At the vdW-DF2 level, PbNb2O6 (lead metaniobate) [C2/m] shows a ΔEf of -2.79 eV per atom. According to DFT-r2SCAN, Ti3Au2Pb [P4/mmm] has a cell volume per atom of 18.6 Å³/atom. At the DFT-PBEsol level, MgIrCu2 [P4/mmm] shows a ΔEf of -0.08 eV per atom. According to DFT-r2SCAN, PuCl3 [P63/m] (+4.5% biaxial strain in the (0001) plane, other dimensions held) has a largest on-site spin moment of 4.824 μB, an E(ε) − E(0) of 21.71 meV/atom and an average in-plane stress (tensile positive) of 2.643 GPa. In the lab, WRu (phase not stated) shows a band gap of 0 eV (a metal, no gap). According to DFT-PBEsol, WRu [P-1] (remark: doubtful: it relaxed to a cell whose proportions differ from the given one's by over 8%) has a computed energy gap of 0.00 eV. According to DFT-HSE06, AgAl4 [R-3m] has a minimum optical phonon frequency ω_min at the Γ point (imaginary modes negative) of 73.77 cm⁻¹. At the PET-OMat-S+D3(BJ) (machine-learned potential) level, AlSe2 [C2/m] shows a maximum phonon frequency at Γ (simulation cell) of 373.8 cm⁻¹. According to DFT-r2SCAN, La2Rh3Pt [R-3m] has a ΔEf of -0.87 eV per atom. According to DFT-HSE06, Si5C [P3m1] (biaxial ε∥ = +0.8%, (0001) plane) has a computed energy gap of 0.00 eV. According to DFT-HSE06, BeCu2PbSe4 [I-42m] (cell parameters taken from BeCu2GeSe4) has a computed energy gap of 0.00 eV. Experimentally, AlN (F-43m) has a smallest direct gap of 5.93 eV (film, spectroscopic ellipsometry). According to DFT-HSE06, rocksalt aluminum nitride (-1.6% strain applied along the [111] axis) has a computed direct band gap of 7.352 eV. At the DFT-HSE06 level, ordered Ba0.5Sr0.5In0.25Ga0.75Al [I4mm] shows a cell volume per atom of 27.6 Å³/atom. According to r2SCAN+rVV10, Si2S [Cmcm] (at a pressure of 2 GPa) (remark: without LO-TO splitting) has a highest phonon wavenumber at q = 0 (without LO–TO splitting) of 573 cm⁻¹. According to DFT-PBEsol, Au2CuZn [P4/mmm] has a minimum optical phonon frequency ω_min at the Γ point (imaginary modes negative) of 73.64 cm⁻¹. According to PET-MAD-S 1.6 (machine-learned potential), Cs2CdZnF6 [Fm-3m] has a bulk modulus K of 69 GPa. At the BEEF-vdW level, BaCaSn [P-1] (remark: doubtful: it relaxed to a cell whose proportions differ from the given one's by over 8%) shows a DOS within ~0.4 eV of EF of 0.868 states/eV per atom. According to DFT (LDA), Hg2Cd4S3Se3 [P3m1] has a cell volume per atom of 25.7 Å³/atom. According to SG4, Ag2HgGeSe2Te2 [Fmm2] (-1.5% strain applied along the [100] axis) (remark: without LO-TO splitting) has a highest phonon wavenumber at q = 0 (without LO–TO splitting) of 243 cm⁻¹. At the DFT-HSE06 level, Mo5Ir [Cmmm] (remark: without LO-TO splitting) shows a highest phonon wavenumber at q = 0 (without LO–TO splitting) of 273 cm⁻¹. According to DFT-HSE06, YZr2Pt2Rh [I4mm] has a DOS within ~0.4 eV of EF of 0.505 states/eV per atom. According to DFT-HSE06, In2GaAuO6 [P-1] (cell parameters taken from ScIn2AuO6) has a computed direct band gap of 3.058 eV. According to AM05, RhGaS [Pmn21] (+1% strain applied along the [010] axis) has a cell volume per atom of 15.9 Å³/atom. According to DFT-HSE06, ordered Ba0.5Sr1.5PtI [Pm] has a computed energy gap of 0.00 eV. According to DFT-r2SCAN, A15 trivanadium silicide [Pm-3n] (-1% strain applied along the [110] axis) has a DOS within ~0.2 eV of EF of 1.398 states/eV per atom, an E(ε) − E(0) of -0.310 meV/atom and a uniaxial stress σ (positive in tension) of -0.927 GPa. At the DD-RSH-CAM level, Ba2CaB2Te2Se4 [P-1] shows a computed direct band gap of 2.757 eV. At the DFT-PBEsol level, NaTlS [P3m1] shows an elastic constant C13 of 11.26 GPa, an elastic constant C33 of 26.53 GPa, an elastic constant C44 of 5.58 GPa, a Poisson's ratio νH in the Hill approximation of 0.307, a longitudinal wave velocity of the polycrystalline aggregate of 2.296 km s⁻¹ and a transverse sound velocity vt of the polycrystalline aggregate of 1.211 km s⁻¹. According to revTPSS, Ba2BeN2 [I4/mmm] has a cell volume per atom of 20.4 Å³/atom. According to DFT-r2SCAN, Mo3Ru2Ni [P-6m2] has a cell length a of 2.734 angstrom, a c-axis length of 13.07 angstrom, a density ρ of 10.77 g/cm3 and a mean nearest-neighbor separation of 2.671 angstrom. At the Stillinger-Weber (force field) level, Zn2Cd4SeTe5 [P3m1] (biaxial ε∥ = -3%, (0001) plane) shows a cell volume per atom of 29.8 Å³/atom. According to DFT-PBEsol, Sr3BSbO3 [P63/mmc] has a minimum optical phonon frequency ω_min at the Γ point (imaginary modes negative) of 59.29 cm⁻¹, a ⟨ε∞⟩ of 5.291, a lattice thermal conductivity at 300 K, averaged over x, y and z of 2.692 W/(m K), a phonon thermal conductivity κph in the plane normal to c at 300 K of 2.697 W/(m K), a lattice thermal conductivity κL along c at 300 K of 2.681 W/(m K) and an average κL at 300 K (isotopically pure) of 2.725 W/(m K). As measured, BaZrO3 (cubic perovskite, Pm-3m) has a formation enthalpy of -1780 kJ/mol (powder, 298.15 K, emf third-law analysis combined with binary oxide data). According to MACE-MPA-0 (machine-learned potential), BaZrO3 (barium zirconate) [Cmmm] has a ΔEf of -3.28 eV per atom. At the PET-OMat-S (machine-learned potential) level, Ti3VC3N [R3m] shows a ΔEf of -1.03 eV per atom.